Simulation summary

When Al5InGa2Sb2As6 (Pm) (-2% uniaxial strain along [010]) is calculated with GGA-PBEsol, the maximum distance from In to its first-shell neighbors is 2.774 Å and the mean lateral strain ε_lat is 0.511 %. We ran HSE on a two-dimensional crystal of Al4TeSe2S (remark: doubtful) and found that its electron affinity χ is 3.7 eV. When B2 cobalt aluminide (Pm-3m) is calculated with GGA-PBEsol (remark: without LO-TO splitting), the maximum zone-center phonon frequency (no LO-TO splitting) is 341 cm^-1. We ran GGA-PBE on ZrNbCN (P4mm) (+1.5% uniaxial strain along [001]) and found that its atomic volume is 12 Å³/atom. When Y3AlN4 (P-43m) is calculated with GGA-PBE, the atomic volume is 16 Å³/atom. When Y3CdAlS7 (P63) (+1.5% biaxial strain in the (0001) plane) is calculated with r²SCAN (remark: doubtful: it includes the strain energy of another functional's geometry), the elastic strain energy is -3.216 meV/atom. When PdAuAgIn (F-43m) (+0.75% biaxial strain in the (111) plane) is calculated with MACE-MPA-0 (machine-learned potential), the atomic volume is 18 Å³/atom. When 2H-copper aluminum oxide (at 4 GPa) is calculated with DFT-LDA, the atomic volume is 9 Å³/atom. As measured, CuAlO2 (P63/mmc) at ambient pressure has a volume of 9.99 Å³/atom (diffraction). We ran GFN1-xTB (tight binding) on W4S3Se5 (P3m1) (+1.5% biaxial strain in the (0001) plane) and found that its atomic volume is 19 Å³/atom. When mercuric bromide (HgBr2) (P42/nmc) (-3% biaxial strain in the (001) plane) is calculated with rev-vdW-DF2, the elastic strain energy is 3.368 meV/atom and the average in-plane normal stress (+ tensile, − compressive) is -0.547 GPa. When HfZr2SnS8 (I-4) is calculated with MACE-MPA-0 (machine-learned potential) (remark: without LO-TO splitting), the maximum zone-center phonon frequency (no LO-TO splitting) is 342 cm^-1. We ran GGA-PBEsol on MgY2Ge2 (P4/mbm) (-1.5% biaxial strain in the (100) plane) and found that its c-axis lattice parameter is 4.126 Å, its mass per unit volume is 5.414 g/cm^3, its average nearest-neighbour interatomic distance is 2.721 Å, its smallest first-neighbour distance of magnesium is 2.812 Å, its maximum distance from Mg to its first-shell neighbors is 2.888 Å and its εzz (z normal to the (100) plane) is 1.100 %. When scandium aluminate (ScAlO3) (R3c) (-0.8% biaxial strain in the (0001) plane) is calculated with PET-OMat-S (machine-learned potential), the elastic strain energy is 1.757 meV/atom and the average in-plane normal stress (+ tensile, − compressive) is -3.630 GPa. When GaBNAs (P3m1) is calculated with r2SCAN+rVV10, the mass per unit volume is 4.999 g/cm^3, the average nearest-neighbour interatomic distance is 2.073 Å, the unit cell dimension a is 2.629 Å, the c-axis lattice parameter is 9.405 Å and the average distance from the As site to its 9 nearest neighbors is 2.725 Å. We ran GLLB-SC on hafnium oxide (HfO2) (C2/m) (-1.6% biaxial strain in the (100) plane) and found that its theoretical Eg is 8.3 eV. Experimentally, unstrained HfO2 (phase not stated) has a band gap of 5.8 eV (approximate). We ran PBE0 on WSTe (P-6m2) (remark: doubtful: the step to a band edge, which was taken from another method's bands, may not hold here) and found that its theoretical Eg is 1.0 eV. We ran r2SCAN+SOC on TaW2 (Fmmm) and found that its theoretical Eg is 0.0 eV. When In2GaP2As (Imm2) is calculated with HSE, the theoretical minimum direct band gap is 1.272 eV. When Gd2Cr3Co14 (R-3m) is calculated with PBE+U, the atomic volume is 13 Å³/atom. We ran GGA-PBEsol on Fe2CoNi (P4/mmm) (at 7.5 GPa) and found that its theoretical Eg is 0.0 eV. We ran GGA-PBEsol on IrNi7Si8 (Cm) (+3% biaxial strain in the (001) plane, other dimensions held) and found that its N(E) within ~0.4 eV of EF is 0.282 states/eV per atom and its average in-plane normal stress (+ tensile, − compressive) is 11.56 GPa. When InB5N6 (P-62m) is calculated with HSE06@PBE, the theoretical Eg is 3.6 eV. We ran r2SCAN+D3(BJ)-ATM on Sn3Ge3As8 (R-3m) and found that its N(E) within ~0.4 eV of EF is 0.512 states/eV per atom. We ran GGA-PBEsol on La3ReO8 (Cmcm) (-0.5% uniaxial strain along [100]) and found that its unit cell dimension a is 8.584 Å, its cell length b is 12.37 Å, its c-axis lattice parameter is 6.213 Å, its mass per unit volume is 7.358 g/cm^3, its average nearest-neighbour interatomic distance is 2.076 Å and its smallest first-neighbour distance of rhenium is 1.838 Å.